At the HSE03 level, fluorite-type cobalt disilicide [Fm-3m] ([110]–[001] shear strain: +4.5%) shows a calculated band gap of 0.00 eV.

According to r2SCAN, BeGeOs [I4mm] (in the BeOsSi lattice) has a calculated band gap of 0.55 eV.

According to HSE06, C3Lu2N6 [R32] (+1.5% equibiaxial strain in (10-10)) has a calculated band gap of 4.84 eV.

According to LDA (VWN), ordered Mg0.25Cd0.75O [P-43m] (+1.5% uniaxial strain parallel to [110]) has a calculated band gap of 0.36 eV.

According to PBEsol+D3(BJ), BiCuSn [F-43m] (external pressure of 1.5 GPa) has a calculated band gap of 0.00 eV.

At the DD-r2SCANH level, MgNa2S4Sn [I-4] shows a calculated band gap of 4.65 eV.

At the HSE06 level, chalcopyrite ZnGeAs2 [I-42d] (at 2 GPa) shows a calculated band gap of 1.18 eV. Measurements on ZnGeAs2 (I-42d) at ambient pressure find a band gap of 1.15 eV.

At the HSE06 level, Al3Ga3Ni2Ru4 [I4/mmm] shows a calculated band gap of 0.00 eV.

At the optB88-vdW level, Ta2Co [I4/mcm] (+2% biaxial strain in the (110) plane, other dimensions held) shows a calculated band gap of 0.00 eV. In the lab, unstrained Ta2Co (C16, I4/mcm) shows a band gap of 0 eV (a metal, no gap).

At the HSE06+D3(BJ) level, TeV2 [P4/nmm] shows a calculated band gap of 0.00 eV.

At the PBEsol level, Al3AsGaN3 [Cm] shows a calculated band gap of 0.00 eV.

At the B1WC level, MgPbSSe [P-6m2] shows a calculated band gap of 1.32 eV.

According to HSE06, Al5As2N2P [R3m] (external pressure of 8 GPa) has a calculated band gap of 0.00 eV.

At the HSE06 level, Ag2LiPdZr8 [I4/mmm] ([100]–[001] shear strain: +1.5%) shows a calculated band gap of 0.00 eV.

At the HSE06 level, CsRbS [P6_3/mmc] shows a calculated band gap of 3.49 eV.

According to WC, δ-Al3Pd2 [P-3m1] (+1% equibiaxial strain in (11-20)) has a calculated band gap of 0.00 eV.

According to r2SCAN, LiRh2Si2 [P4/mbm] (in the Rh2PdSi2 lattice) has a calculated band gap of 0.00 eV.

According to HSE12, S2Sb2Se [R-3m] has a calculated band gap of 1.03 eV. Experiment gives S2Sb2Se (alloy, Pnma) a band gap of 1.42 eV (film, optical transmission).

According to PBEsol, GeInSb [R-3m] has a calculated band gap of 0.00 eV.

According to r2SCANh, SScSe3TlZn [P1] has a calculated band gap of 1.92 eV.

According to HSE06, Cd3STe3Zn [Pmm2] (uniaxial [001] strain of +2%, laterally clamped) has a calculated band gap of 1.16 eV.

At the HSE06 level, BaCd2Cs2Se4 [C2/m] (uniaxial [100] strain of +3.6%, laterally clamped) shows a calculated band gap of 2.35 eV.

At the TPSSh level, AlB2GaN4 [Cm] (-1.6% equibiaxial strain in (100)) shows a calculated band gap of 4.68 eV.

According to r2SCAN+D3(BJ), ordered InSe0.25S0.75 [Cm] (-1% equibiaxial strain in (100)) has a calculated band gap of 1.27 eV.